Calculated properties

crystal  symmetry  system  theory  remark  theoretical bandgap [eV]  measured
zinc-blende InP  F-43m  +2% uniaxial strain along [111], other dimensions held  HSE06 hybrid DFT  -  1.11  unstrained InP (sphalerite, F-43m): band gap = 1.35 eV (at Γ)
Fe2SbPSe6  -  sheet, +3% biaxial strain in its plane  revPBE  -  0.00  -
BaSrTi2O6  P4/mmm  -  PBE0  -  3.84  Ba0.5Sr0.5TiO3 (alloy, Pm-3m): optical gap = 3.05 eV (film, spin-coated at 5500 rpm on Si, annealed at 850 C, Tauc plot from reflectance)
SnGeSe2  P21/m  -  HSE06@PBE  -  0.98  -
CrAsO4  Cmcm  -  DFT (PBE)  not the ground state  0.66  -
CdSnO3  R32  -  PBE+D3  -  0.49  CdSnO3 (perovskite): band gap = 3.0 eV
PbSbAsO6  P312  +1.2% biaxial strain in the (0001) plane  DFT (PBEsol)  -  1.72  -
TiGeO4  Cmmm  -  PBE+U  -  1.25  -
HfV5CN5  P3m1  -  LAK  -  0.00  -
stannite Ag2ZnSnTe4  -  -4.5% uniaxial strain along [001]  DFT (PBEsol)  -  0.00  -
YAl3N4  P3m1  -  HSE06 hybrid DFT  -  3.47  -
TaInS2  P-6m2  +0.5% uniaxial strain along [1-100]  r2SCAN+SOC  -  0.00  -
ordered Hg0.5Zn0.5S  P6_3mc  +0.75% uniaxial strain along [1-100]  r2SCAN meta-GGA  -  0.77  -
PbCdS2  P3m1  at 2 GPa  r2SCAN meta-GGA  -  1.33  -
GaInN2  Cm  -  DFT (PBE)  -  0.30  In0.5Ga0.5N (alloy, wurtzite, P63mc): band gap = 1.75 eV (film, 295 K, optical absorption)
wurtzite AlSb  P63mc  -4.5% biaxial strain in the (0001) plane, other dimensions held  DFT (PBE)  -  0.86  unstrained AlSb (F-43m): band gap = 1.6 eV
calcite CaCO3  -  +1.6% biaxial strain in the (0001) plane  HSE06@PBE  -  7.22  -
ordered PtS0.75Se1.25  P3m1  +4.5% shear strain between [0001] and [1-100]  DFT-LDA  -  0.00  -
NaCu3O2  R-3m  at 2.5 GPa  GW (G0W0 from PBE)  -  2.54  -
Ni3Sb2PBr  C2  -  DFT-LDA  -  0.00  -
ordered Ge0.5Si0.5O2  P2_1/c  +2.25% uniaxial strain along [001], other dimensions held  DFT (PBEsol)  -  2.70  -
SnHgSTe  R3m  -  DFT (PBEsol)  -  0.00  -
InGaSe2  -  sheet  HSE06+D3(BJ)  -  2.60  -
FeCo4Ni3  P-4m2  -  WC  -  0.00  -